First-principles data

Q: What does r²SCAN give for hexagonal Ti5CuSn3 (P63/mcm)?
A: The formation enthalpy is -0.38 eV atom⁻¹.

Q: What does r²SCAN give for tetragonal Nb2VPd9 (P4/mmm)?
A: The closest Nb–Pd contact distance is 2.71 Å, the smallest palladium–palladium separation d_min is 2.76 Å and the closest V–Pd contact distance is 2.78 Å.

Task: estimate the r²SCAN result for Sr2HgF6 (Immm).
Answer: hull distance 7 meV atom⁻¹, cohesive energy of the solid 4.39 eV atom⁻¹, ρ 5.82 g cm⁻³ and formation energy with SOC -3.350 eV atom⁻¹

Q: What does r2SCAN+rVV10 give for triclinic C10H16Cl2N4O3 (P-1)?
A: The closest H–O contact distance is 0.99 Å, the closest H–N contact distance is 1.01 Å, the closest C–H contact distance is 1.08 Å, the closest C–N contact distance is 1.29 Å, the closest C–O contact distance is 1.31 Å and the smallest carbon–carbon separation d_min is 1.38 Å.

Task: estimate the r2SCAN shifted to the HSE06 gap result for monoclinic Li2LaCeS4 (P2/m).
Answer: refractive index n at 589 nm for polarisation normal to (100) 2.15, n_b(589 nm) 2.26 and c-axis refractive index at 589 nm 2.26

Q: What does r2SCAN+rVV10 give for triclinic C16H8Cl3Cu2N4S4Se4 (P-1)?
A: The λ_dip (reflectance) is 450 nm and the reflectance R(λ_dip) is 13 %.

Task: estimate the r²SCAN result for orthorhombic Zr5Ga2Bi2 (Cmce).
Answer: reflectance at a wavelength of 450 nm 41 %, reflectance at a wavelength of 550 nm 45 %, reflectance at a wavelength of 633 nm 47 % and reflectance at a wavelength of 650 nm 47 %

Q: What does r2SCAN+rVV10 give for monoclinic SnNbF7 (P21/m)?
A: The per-atom electron population of the occupied Sn(5s) states is 1.8, the occupied Sn 5s band centre relative to the VBM is -2.43 eV, the per-atom electron population of the occupied Sn(5p) states is 0.7, the occupied Sn 5p band centre relative to the VBM is -4.28 eV, the per-atom electron population of the occupied Nb(4d) states is 2.2 and the occupied Nb 4d band centre relative to the VBM is -5.48 eV.

Task: estimate the r2SCAN+U result for triclinic LiCoBO3 (P-1).
Answer: V/N 9.7 Å³ per atom

Q: What does r²SCAN give for monoclinic Ba8Pd2PtIn (P2/m)?
A: The average net Bader charge per Ba atom is 0.94 e, the average net Bader charge per Pd atom is -1.78 e, the average net Bader charge per Pt atom is -1.93 e and the average net Bader charge per In atom is -2.07 e.

Task: estimate the r²SCAN result for monoclinic CaBO2(OH) (P21).
Answer: V/N 10.7 Å³ per atom
As measured, CaBO2(OH) (P21/c) has a volume of 10.61 Å³/atom (diffraction).

Task: estimate the r²SCAN result for hexagonal BaGaSn (P-6m2).
Answer: imaginary part of the interband dielectric function at 3 eV 14 and imaginary part of the interband dielectric function at 5 eV 7.0

Task: estimate the r²SCAN result for Ni3Zn5 (I4/mmm).
Answer: hyperbolic bandwidth 0.00 eV and average interband contribution to Im(ε) in the 800–2500 nm range 51

Task: estimate the r²SCAN result for orthorhombic Y2SiB3 (Fmmm).
Answer: G 135 GPa, modulus of elasticity in tension 310 GPa, Poisson's ratio ν 0.15, ρ 4.82 g cm⁻³, bulk modulus 145 GPa and universal anisotropic index 0.12

Task: estimate the r²SCAN result for Ca2Ru2Zn (Immm).
Answer: abs(C_Q) for Ru 221 MHz, highest Ru NQR frequency 66.3 MHz, main component V_zz of the EFG tensor at Zn -8.87 ×10²¹ V/m², η of the EFG at Zn 0.64, abs(C_Q) for Zn 26.2 MHz and highest Zn NQR frequency 7.35 MHz

Q: What does r²SCAN give for orthorhombic YNi2Al10 (Cmcm)?
A: The main component V_zz of the EFG tensor at Y is 1.55 ×10²¹ V/m², the η of the EFG at Y is 0.56, the main component V_zz of the EFG tensor at Ni is -0.94 ×10²¹ V/m², the η of the EFG at Ni is 0.89, the abs(C_Q) for Ni is 3.70 MHz and the highest Ni NQR frequency is 2.08 MHz.